Calculated properties

tetragonal AgAl3 (P4/mmm, #123) (ε_biax = -3% in the (001) plane, all other strains zero) was studied in DFT-PBE (remark: without LO-TO splitting), where its highest phonon wavenumber at q = 0 (without LO–TO splitting) equals 320 cm^-1.
Within PBE+U, Rb2K2Ni2O5 (P21/c) is found to have a largest atomic spin magnetic moment of 1.960 μB.
Within DFT-r2SCAN, orthorhombic K2VS2O7 (P21212, #18) is found to have a net spin moment of 0.25 μB per atom.
Zr5C2N3 (R-3m) (+3% biaxial strain in the (0001) plane) was studied in DFT-r2SCAN, where its a-axis length equals 3.381 Å, its c equals 39.48 Å, its crystal density equals 6.657 g/cc, its average nearest-neighbor distance equals 2.339 Å, its shortest C–X distance (X in the first shell) equals 2.341 Å and its d_max from C to its first coordination shell equals 2.349 Å.
Within PBE0@PBE, monoclinic Ge2BiSb3Te8 (Pm, #6) (ε_biax = +2% in the (001) plane, all other strains zero) (remark: doubtful: the step to a band edge, which was taken from another method's bands, may not hold here) is found to have a computed electronic band gap of 0.86 eV.
orthorhombic MnFeNi2 (Pmmm, #47) (-1% (100) biaxial strain) was studied in RPBE, where its DOS near EF (about ±0.2 eV) equals 0.862 states/eV per atom, its electron spin polarization in an energy window around EF equals -45.87 % and its largest atomic spin magnetic moment equals 3.219 μB.
Within DFT-HSE06, trigonal ScVCl6 (P-31m, #162) is found to have a computed electronic band gap of 0.00 eV.
tetragonal Be3HgO4 (I-42m, #121) was studied in DFT-PBE, where its lowest Γ-point phonon frequency excluding acoustic modes (imaginary reported as negative) equals 142.1 cm^-1.
Within DFT-PBE, trigonal LuF3 (lutetium fluoride) (P-3m1, #164) (ε_[0001] = -1.2%, uniaxial) (remark: doubtful) is found to have a computed Eg (direct) of 7.712 eV.
Within SevenNet-l3i5 (machine-learned potential), AuSn8Sb (C222) is found to have a cell volume per atom of 28.2 Å³ per atom.
Within Stillinger-Weber (force field), CdZnS2 (P3m1) (+3% biaxial strain in the (11-20) plane) is found to have an E_strain of 16.50 meV/atom and a mean in-plane stress σ∥ (positive = tensile) of 3.734 GPa.
Within PW91, trigonal Zn6S5Se (P3m1, #156) is found to have a heat of formation of -0.89 eV per atom.
beta-silicon nitride (ε_[0001] = -1.6%, uniaxial) was studied in DFT-PBE, where its directionally averaged hole effective mass (harmonic mean) equals 1.093 mₑ, its E_strain equals 4.325 meV/atom and its uniaxial tensile stress (negative in compression) equals -8.095 GPa.
Within DFT-PBEsol, monoclinic Ga4Al4N7P (Cm, #8) (-1.2% (010) biaxial strain) (remark: doubtful: the gap is so narrow that the bands may be crossed or inverted) is found to have a computed Eg (direct) of 0.089 eV.
Within DFT-r2SCAN, antiperovskite Fe3ZnN is found to have a net spin moment of 1.41 μB per atom. Measurements on it find a saturation moment per atom of 0.9576 μB (5 K, magnetometry).
Within PET-MAD-S 1.6 (machine-learned potential), orthorhombic PbAl2 (Immm, #71) is found to have a heat of formation of 0.26 eV per atom.